pyrite-type nickel diselenide | HSE06 hybrid DFT | volume 18.8 Å³ per atom [experimental value: volume = 17.65 Å³/atom (diffraction)]
Ba3Er2P4S16 (Pbcn) | RPBE | volume 27.6 Å³ per atom [experimental value: volume = 24.56 Å³/atom (293 K, diffraction)]
alpha-strontium metatantalate | revTPSS | volume 13.3 Å³ per atom [experimental value: volume = 13.12 Å³/atom (diffraction)]
ZrSeS (P3m1) | optB88-vdW | volume 24.3 Å³ per atom
defect chalcopyrite mercury indium selenide | rVV10 | volume 29.9 Å³ per atom [experimental value: volume = 28.00 Å³/atom (diffraction)]
AgBiP2S6 (P-1) | vdW-DF2 | volume 25.0 Å³ per atom [experimental value: volume = 21.67 Å³/atom (293 K, diffraction)]
YAG garnet | vdW-DF-cx | volume 10.8 Å³ per atom [experimental value: volume = 10.80 Å³/atom (293 K, diffraction)]
ZrCl4 (P2/c) | optB88-vdW | volume 27.4 Å³ per atom [experimental value: volume = 27.82 Å³/atom (diffraction)]